DFT results

## Sb4S2SeTe3 in Cm, free-standing 2D crystal, 2-layer-thick film
HSE06+D3(BJ) results
remark: doubtful
electron affinity (EA): 5.81 eV

## Hg2Cd3Te5 in Imm2, (100) face, thickness t = 6.9 Å
PBEsol results
electron affinity (EA): 3.91 eV

## CsBrF6 in R-3m, (11-20) face, thickness t = 8.6 Å
r2SCAN results
electron affinity (EA): 4.41 eV

## MgLiCsS2 in I-4m2, (100) face, thickness t = 8.3 Å
r2SCAN results
electron affinity (EA): 1.67 eV

## Hf3S4Se2, vanadium-for-hafnium substitution in a sheet, 1 in every 12 substituted
r2SCAN results
electron affinity (EA): 5.87 eV

## MgTeMoO6, vanadium-for-molybdenum substitution in a sheet, 1 in every 4 substituted
HSE06 results
remark: doubtful
electron affinity (EA): 7.66 eV

## SnZrSe4 in Cmc2_1, free-standing 2D crystal, 3-layer-thick film
HSE06+D3(BJ) results
electron affinity (EA): 4.01 eV

## HgBa2AsSb in P2_1/m, (100) face, thickness t = 15.3 Å
optB88-vdW results
electron affinity (EA): 2.83 eV

## AlSe, free-standing 2D crystal
r2SCAN results
electron affinity (EA): 3.12 eV

## LuNaSe2 in R-3m, (11-20) face, thickness t = 10.0 Å
r2SCAN results
electron affinity (EA): 2.86 eV

## A-type Y2O3, (10-11) face, thickness t = 5.5 Å
r2SCAN results
electron affinity (EA): 1.33 eV
experiment: Y2O3 (Ia-3): electron affinity 1.84 eV

## BiBaBO4 in C2/m, (001) face, thickness t = 12.8 Å
HSE06 results
electron affinity (EA): 1.24 eV

## Mg3S2Se in Immm, (100) face, thickness t = 5.6 Å
PBEsol results
electron affinity (EA): 4.14 eV

## CuAgCs2Br6 in I4/mmm, (100) face, thickness t = 11.1 Å
PBEsol results
electron affinity (EA): 5.84 eV

## AlGaSe3, neutral vacant selenium site (Va_Se) (next to 2 Al and 1 Ga) in a sheet, supercell of 60 atoms
r2SCAN+D3(BJ)-ATM results
remark: doubtful
electron affinity (EA): 4.00 eV

## CdPo in F-43m, (110) face, thickness t = 11.8 Å
r2SCAN results
electron affinity (EA): 4.16 eV

## Zn2MgSrF8 in Cmmm, (010) face, thickness t = 10.6 Å
PBEsol results
electron affinity (EA): 3.18 eV

## Ga4HgAs4S in R3m, (11-20) face, thickness t = 6.0 Å
PBEsol results
electron affinity (EA): 4.70 eV

## KBH4 in P42/nmc, (100) surface, 11.6 Å film
r2SCAN results
electron affinity (EA): 0.61 eV

## SrH2S2 in P-3m1, free-standing 2D crystal, 4-layer-thick film
rVV10 results
electron affinity (EA): 1.98 eV

## Cu2BaP4 in Fddd, (010) face, thickness t = 5.0 Å
r2SCAN results
electron affinity (EA): 3.51 eV

## Cs2SiH2F4 in C2/m, (010) face, thickness t = 5.9 Å
HSE06 results
electron affinity (EA): 1.19 eV

## TaLaCa2O6 in C2/m, (010) face, thickness t = 11.7 Å
r2SCAN results
electron affinity (EA): 2.18 eV

## HgPb2S2I2 in C2/m, (010) face, thickness t = 8.9 Å
HISS results
electron affinity (EA): 3.18 eV

## PdMnO4, free-standing 2D crystal
r2SCAN results
electron affinity (EA): 6.57 eV

## Ga2In2P3As in P3m1, (11-20) face, thickness t = 8.0 Å
PBEsol results
electron affinity (EA): 3.82 eV

## In4S3Se3 in C2, (100) face, thickness t = 14.7 Å
PBEsol results
electron affinity (EA): 5.40 eV

## orthorhombic GeS, free-standing 2D crystal, 1-layer
PBE0@PBE results
electron affinity (EA): 2.76 eV
experiment: GeS (Pnma): electron affinity 4.11 eV (photoemission ionisation energy minus band gap)

## W2SeTe3 in Cm, free-standing 2D crystal, 2-layer-thick film
rVV10 results
remark: doubtful
electron affinity (EA): 3.69 eV

## CuNaF3 in Pnma, (100) face, thickness t = 5.6 Å
HSE06 results
electron affinity (EA): 4.00 eV

## TlKO2 in R-3m, (11-20) face, thickness t = 5.2 Å
mBEEF results
electron affinity (EA): 2.99 eV

## BiMgBaF in P4/nmm, (100) face, thickness t = 11.6 Å
r2SCAN results
electron affinity (EA): 2.34 eV